First-principles data

Within LDA, Te-I (remark: doubtful: the gap is so narrow that the bands may be crossed or inverted) is found to have a calculated smallest valence-to-conduction band gap at the same k-point of 0.040 eV. In the lab, Te (P3221) shows a band gap of 0.33 eV (298 K).
α-MoSi2 (at 3 gigapascals) was studied in PBE, where its density of states within about 0.2 eV of the Fermi energy equals 0.084 states/eV per atom.
orthorhombic ordered Ga0.25Al0.75As in Amm2, #38 ((100) plane strained biaxially by -1.2%) was studied in PBEsol, where its longest center-to-vertex distance in the As coordination polyhedron equals 2.454 angstrom and its ε_⊥ (normal to the (100) plane) equals 0.778 %.
MgSnPbBr6 in P312 (at 4 GPa) was studied in PBEsol (remark: without LO-TO splitting), where its maximum zone-center phonon frequency (no LO-TO splitting) equals 261 cm-1.
Within PBE, trigonal Tl2As2TiS6 in P-3, #147 (remark: doubtful) is found to have a static dielectric constant of 31.4.
double perovskite ScPb2SbO6 was studied in PBEsol, where its V/N equals 13.3 Å3/atom.
monoclinic CoNi3GeSi3 in Pm, #6 (at 1.5 gigapascals) was studied in r2SCAN+rVV10, where its density of states within about 0.2 eV of the Fermi energy equals 0.255 states/eV per atom.
Within PBEsol, cubic intermetallic SrAl2 in Fd-3m, #227 (lattice fixed to that of CaAl2) is found to have a density of states within about 0.2 eV of the Fermi energy of 0.462 states/eV per atom, a free-carrier plasma energy averaged over all directions of 5.160 eV and a ρ_0λ averaged over transport directions of 12.73 10⁻¹⁶ Ω m².
trigonal RbTlSnF6 (rubidium thallium tin fluoride) in P3m1, #156 was studied in PBE, where its E_form equals -2.49 eV atom⁻¹.
tetragonal LaFe2P2 (lanthanum iron phosphide) in I4/mmm, #139 (at 2.5 gigapascals) was studied in PBE, where its calculated E_g equals 0.00 eV. In the lab, LaFe2P2 (I4/mmm) at ambient pressure shows a band gap of 0 eV (a metal, no gap).
orthorhombic ordered Mo0.75W0.25S2 in Pmm2, #25 ((010) plane strained biaxially by -0.8%) was studied in HSE06@PBE, where its calculated E_g equals 1.28 eV.
Within PBEsol, 27R-SiC (uniaxially strained by +4.5% along [0001], zero transverse strain) is found to have a mean nearest-neighbor separation of 1.900 angstrom, a minimum distance from C to its nearest neighbors of 1.899 angstrom and a longest center-to-vertex distance in the C coordination polyhedron of 1.964 angstrom.
Within SevenNet-0 (machine-learned potential), rhombohedral LiHg5O3F5 in R3m, #160 is found to have an elastic tensor component C44 of 6.70 GPa.
wurtzite AlP was studied in PBE (remark: without LO-TO splitting), where its maximum zone-center phonon frequency (no LO-TO splitting) equals 426 cm-1.
A 2D form of GaS (gallium sulfide) (uniaxially strained in-plane by -0.5%, normal to a shortest lattice vector) was studied in PET-MAD-S 1.6 (machine-learned potential) (remark: without LO-TO splitting), where its maximum zone-center phonon frequency (no LO-TO splitting) equals 369 cm-1.
orthorhombic W2MoVS8 (tungsten molybdenum vanadium sulfide) in Pmm2, #25 ((010) plane strained biaxially by -0.75%) was studied in LDA, where its V/N equals 16.4 Å3/atom.
tetragonal ordered GeS0.5Se0.5 in P4/mmm, #123 was studied in PET-OMAD-S (machine-learned potential), where its V/N equals 20.3 Å3/atom.
Within HSE06@PBE, alpha-ZnSO4 is found to have a calculated E_g of 5.83 eV.
Within PBEsol, monoclinic intermetallic Co6Pd in C2/m, #12 is found to have a V/N of 11.1 Å3/atom.
Within HSE03, rhombohedral ordered Ge0.25Si0.75 in R3m, #160 ((0001) plane strained biaxially by +1%) is found to have a calculated smallest valence-to-conduction band gap at the same k-point of 1.388 eV.
Within rev-vdW-DF2, tetragonal HfNbCN in P4/mmm, #123 is found to have a bulk modulus of 292 GPa.
Within PBE, orthorhombic MgCdZnO3 (magnesium cadmium zinc oxide) in Imm2, #44 (uniaxially strained by +3% along [100], zero transverse strain) is found to have a calculated smallest valence-to-conduction band gap at the same k-point of 0.775 eV.
Within AM05, monoclinic ZnMnS2 (zinc manganese sulfide) in Cm, #8 is found to have a maximum site-projected spin moment of 4.089 Bohr magnetons.
Within PBEsol, PbZn3SeSTe2 in Cm is found to have a calculated smallest valence-to-conduction band gap at the same k-point of 1.165 eV.
Within LDA, monoclinic InScO3 (indium scandium oxide) in Cm, #8 is found to have a calculated E_g of 2.63 eV.
rhombohedral BiFeO3 (bismuth iron oxide) in R3m, #160 was studied in r2SCAN, where its V/N equals 12.9 Å3/atom. In the lab, BiFeO3 (R3c) shows a volume of 12.46 Å³/atom (298 K, diffraction).
Within r2SCAN, orthorhombic In2GaAsSb2 in Pmn21, #31 is found to have a V/N of 30.8 Å3/atom.
Within SevenNet-0 (machine-learned potential), tetragonal PbSrSn2O6 (lead strontium tin oxide) in P4/mmm, #123 is found to have a bulk modulus of 144 GPa.
CuAu-ordered Ga0.5Al0.5N was studied in r2SCAN, where its calculated smallest valence-to-conduction band gap at the same k-point equals 3.362 eV.
tetragonal intermetallic KZn2Al2 in I4/mmm, #139 was studied in PET-OMat-S (machine-learned potential) (remark: doubtful: it relaxed to a cell whose proportions differ from the given one's by over 8%), where its elastic tensor component C44 equals 3.31 GPa and its Poisson's ratio (Hill) equals 0.382.
tetragonal intermetallic Co2NiFe in I4/mmm, #139 was studied in PET-OMat-S (machine-learned potential), where its E_form equals 0.00 eV atom⁻¹.
hexagonal Cd4Sb2Se in P-6m2, #187 was studied in PBEsol, where its E_form equals -0.02 eV atom⁻¹.